Relaxed structures from a DFT study of interstitial Pt in As2Se3 (P21/c)

They can include metastable forms and reference structures, such as a clean host or a free molecule. Learned potentials proposed many of the starting structures, and made any amorphous part.

A periodic cell (24 As, 1 Pt and 36 Se atoms, charge -2), relaxed in DD-RSH-CAM:
61
Lattice="0 9.9959 0 0.1042 0 12.0943 12.9675 0 0.0064" pbc="T T T"
As 12.554 6.998 0.116
As 3.803 6.761 0.198
Pt 7.694 4.336 0.972
Se 8.463 8.306 1.206
Se 0.159 9.031 1.211
Se 4.56 8.742 1.273
Se 6.255 2.152 1.441
Se 1.928 2.154 1.455
Se 10.533 1.914 1.553
Se 11.088 6.045 1.824
Se 2.182 6.051 1.872
Se 5.861 5.514 2.08
As 10.215 8.059 2.811
As 6.012 7.731 2.949
As 1.707 8.184 2.855
As 9.131 2.943 3.196
As 0.571 3.13 3.193
As 4.793 3.026 3.255
Se 4.259 0.861 4.227
Se 12.948 1.027 4.196
Se 8.572 0.832 4.291
Se 9.035 6.993 4.63
Se 0.293 7.211 4.568
Se 4.436 7.092 4.722
Se 6.429 3.705 4.879
Se 2.164 3.843 4.857
Se 10.679 3.814 4.868
As 6.997 1.637 5.934
As 2.729 1.764 5.886
As 11.46 1.831 5.933
As 5.947 8.217 6.235
As 10.358 8.311 6.206
As 1.666 8.394 6.214
Se 6.588 6.139 7.207
Se 11.136 6.296 7.205
Se 2.242 6.32 7.275
Se 12.885 3.103 7.428
Se 4.125 2.92 7.523
Se 8.382 2.746 7.594
Se 0.135 9.29 7.816
Se 8.77 8.96 7.917
Se 4.518 9.087 7.984
As 8.284 6.764 8.804
As 3.85 6.995 8.936
As 12.63 7.087 8.913
As 2.682 1.987 9.246
As 6.934 1.697 9.269
As 11.412 2.652 9.327
Se 6.334 3.88 10.06
Se 2.274 4.14 10.224
Se 11.486 4.823 10.22
Se 11.27 8.19 10.61
Se 7.003 7.388 10.706
Se 2.541 8.049 10.672
Se 4.184 1.135 10.943
Se 12.883 1.483 10.885
Se 8.242 0.941 11.091
As 9.426 2.955 11.843
As 4.877 3.23 11.857
As 0.661 3.466 11.928
As 8.81 6.255 12.051

A periodic cell (24 As, 1 Pt and 36 Se atoms, charge -4), relaxed in DD-RSH-CAM with forces of up to 0.11 eV/Å left:
61
Lattice="0 9.9959 0 0.1042 0 12.0943 12.9675 0 0.0064" pbc="T T T"
As 3.931 6.681 0.091
As 12.32 6.792 0.074
As 8.004 6.656 0.162
Se 0.156 8.759 1.148
Se 8.659 8.754 1.135
Se 4.434 8.738 1.18
Se 6.45 2.051 1.327
Se 1.77 1.978 1.423
Se 10.51 2.168 1.499
Se 2.308 5.827 1.696
Se 10.875 5.976 1.838
Se 6.515 5.804 1.914
As 1.765 7.913 2.787
As 10.247 8.091 2.796
As 6.009 8.01 2.863
As 4.928 2.801 3.111
As 0.596 3.036 3.246
As 9.019 3.162 3.179
Se 5.086 0.542 4.083
Se 8.629 0.989 4.181
Se 12.701 1.034 4.252
Se 0.395 6.916 4.492
Se 8.887 7.13 4.545
Se 4.552 7.177 4.619
Se 6.351 3.808 4.706
Se 2.377 3.316 4.814
Se 10.577 4 4.817
Pt 3.256 9.351 5.199
As 7.005 1.583 5.859
As 11.163 1.969 5.92
As 2.194 1.284 6.139
As 10.207 8.527 6.127
As 1.585 7.952 6.323
As 6.389 8.367 6.274
Se 2.808 5.965 7.068
Se 10.95 6.514 7.206
Se 6.818 6.073 7.28
Se 8.465 3.015 7.425
Se 3.99 2.443 7.46
Se 12.561 3.192 7.493
Se 8.466 9.239 7.622
Se 12.373 9.781 7.898
Se 4.827 8.96 8.036
As 4.221 6.759 8.807
As 12.45 7.6 8.76
As 8.253 6.791 8.954
As 7.159 2.026 9.154
As 11.24 2.079 9.21
As 2.691 1.772 9.342
Se 2.139 3.955 10.213
Se 6.527 4.111 10.181
Se 10.842 4.252 10.346
Se 2.696 7.77 10.481
Se 6.791 7.827 10.616
Se 10.984 8.044 10.687
Se 8.725 1.274 10.841
Se 4.366 1.147 10.945
Se 12.78 1.25 10.88
As 5.083 3.209 11.922
As 0.548 3.253 11.914
As 9.273 3.34 11.925

A periodic cell (24 As, 1 Pt and 36 Se atoms, charge -3, net moment 1 μB), relaxed in DD-RSH-CAM:
61
Lattice="0 9.9959 0 0.1042 0 12.0943 12.9675 0 0.0064" pbc="T T T"
As 3.789 6.722 0.112
As 8.056 6.775 0.121
As 12.376 6.706 0.168
Se 4.376 8.817 1.13
Se 0.01 8.794 1.176
Se 8.738 8.82 1.166
Se 10.502 2.077 1.447
Pt 2.727 3.396 1.39
Se 6.193 2.086 1.452
Se 2.378 5.87 1.821
Se 6.525 5.982 1.831
Se 1.879 1.122 1.938
Se 10.816 5.896 1.853
As 10.278 8.014 2.846
As 5.925 8.09 2.809
As 1.575 8.222 2.891
As 4.712 2.874 3.134
As 0.474 2.479 3.218
As 9.187 3.056 3.212
Se 8.565 0.977 4.222
Se 4.39 0.787 4.362
Se 0.247 7.019 4.549
Se 4.565 7.08 4.54
Se 12.669 0.62 4.606
Se 8.858 7.059 4.566
Se 10.835 3.77 4.826
Se 6.345 3.88 4.784
Se 1.94 3.545 4.872
As 7.043 1.898 5.888
As 2.801 1.638 5.979
As 11.192 1.773 6.111
As 1.557 8.27 6.148
As 5.968 8.298 6.145
As 10.259 8.235 6.203
Se 2.274 6.217 7.151
Se 6.561 6.231 7.191
Se 10.881 6.159 7.245
Se 4.173 2.988 7.438
Se 8.519 3.126 7.379
Se 12.738 2.95 7.604
Se 8.736 9.095 7.819
Se 13.015 9.03 7.911
Se 4.434 9.081 7.86
As 3.837 6.956 8.833
As 8.138 6.866 8.875
As 12.462 6.91 8.896
As 2.779 2.014 9.189
As 7.075 2.437 9.198
As 11.587 2 9.504
Se 2.271 4.232 9.949
Se 6.855 4.581 10.126
Se 10.811 4.118 10.312
Se 2.451 7.895 10.589
Se 11.106 7.92 10.635
Se 6.817 7.982 10.592
Se 4.315 1.223 10.815
Se 8.525 1.362 10.84
Se 0.325 1.494 11.125
As 9.218 3.333 11.949
As 0.992 3.681 11.919
As 4.806 3.254 12.021

A periodic cell (24 As and 36 Se atoms), relaxed in DD-RSH-CAM with forces of up to 0.11 eV/Å left:
60
Lattice="0 9.9959 0 0.1042 0 12.0943 12.9675 0 0.0064" pbc="T T T"
As 3.788 6.739 0.15
As 8.121 6.781 0.146
As 12.428 6.812 0.151
Se 0.132 8.846 1.177
Se 4.44 8.776 1.188
Se 8.731 8.832 1.185
Se 6.249 2.041 1.473
Se 1.917 2.082 1.471
Se 10.577 2.1 1.474
Se 6.607 5.948 1.847
Se 2.244 5.96 1.847
Se 10.911 5.998 1.855
As 1.677 8.06 2.848
As 10.309 8.094 2.848
As 6.005 8.035 2.859
As 4.854 3.039 3.186
As 0.549 3.1 3.198
As 9.191 3.084 3.204
Se 4.26 0.938 4.179
Se 8.611 0.973 4.187
Se 12.906 0.996 4.183
Se 4.63 7.019 4.578
Se 0.289 7.07 4.567
Se 8.957 7.076 4.586
Se 2.121 3.815 4.877
Se 6.4 3.802 4.865
Se 10.744 3.845 4.876
As 2.746 1.753 5.881
As 7.078 1.763 5.891
As 11.404 1.801 5.904
As 1.691 8.238 6.189
As 6.004 8.213 6.198
As 10.335 8.261 6.204
Se 2.297 6.183 7.234
Se 6.679 6.176 7.229
Se 10.994 6.216 7.238
Se 4.147 2.925 7.516
Se 8.444 2.951 7.516
Se 12.799 2.978 7.522
Se 4.484 9.022 7.901
Se 0.185 9.088 7.897
Se 8.806 9.06 7.906
As 3.869 6.927 8.889
As 8.228 6.965 8.895
As 12.542 6.995 8.904
As 2.762 1.935 9.243
As 11.409 1.987 9.246
As 7.086 1.935 9.251
Se 2.201 4.05 10.223
Se 6.478 4.035 10.233
Se 10.817 4.079 10.234
Se 6.829 7.949 10.616
Se 2.525 7.95 10.63
Se 11.16 8.004 10.62
Se 4.316 1.171 10.918
Se 8.663 1.211 10.918
Se 12.958 1.236 10.927
As 4.967 3.217 11.94
As 0.664 3.277 11.932
As 9.295 3.267 11.936

A periodic cell (24 As, 1 Pt and 36 Se atoms, charge +1, net moment 1 μB), relaxed in r2SCAN+rVV10:
61
Lattice="0 9.9959 0 0.1042 0 12.0943 12.9675 0 0.0064" pbc="T T T"
Pt 6.493 9.98 0.023
As 3.961 6.818 0.148
As 8.275 6.661 0.245
As 12.551 6.705 0.197
Se 8.931 8.75 1.244
Se 0.186 8.794 1.194
Se 4.655 8.908 1.273
Se 6.176 2.102 1.389
Se 10.466 1.983 1.487
Se 1.862 2.082 1.469
Se 11.068 5.846 1.926
Se 6.707 5.886 1.937
Se 2.504 6.031 1.923
As 10.514 7.971 2.934
As 1.752 8.116 2.903
As 6.235 8.004 2.975
As 9.064 3.013 3.207
As 0.444 3.062 3.196
As 4.664 3.063 3.261
Se 4.172 0.906 4.188
Se 8.45 0.888 4.17
Se 12.844 0.927 4.18
Se 0.412 7.038 4.619
Se 9.039 6.997 4.618
Se 4.732 7.066 4.631
Se 2.03 3.818 4.872
Se 6.28 3.801 4.886
Se 10.612 3.773 4.9
As 2.657 1.745 5.911
As 6.936 1.719 5.881
As 11.303 1.707 5.892
As 10.432 8.219 6.23
As 1.787 8.258 6.25
As 6.155 8.246 6.262
Se 2.479 6.191 7.241
Se 11.057 6.145 7.27
Se 6.809 6.163 7.257
Se 8.359 2.899 7.511
Se 12.678 2.925 7.523
Se 4.05 2.969 7.523
Se 0.244 9.036 7.962
Se 4.64 9.078 7.972
Se 8.919 9.059 7.955
As 8.426 6.902 8.881
As 12.644 6.901 8.944
As 4.026 6.954 8.935
As 11.337 1.848 9.238
As 2.576 1.994 9.208
As 6.855 1.961 9.167
Se 10.587 3.933 10.219
Se 2.02 4.119 10.215
Se 6.383 4.08 10.204
Se 11.227 7.881 10.672
Se 2.622 7.983 10.655
Se 6.913 7.863 10.752
Se 8.435 1.058 10.868
Se 4.16 1.215 10.897
Se 12.904 1.17 10.946
As 0.538 3.259 11.944
As 4.815 3.305 11.895
As 9.129 3.148 11.993
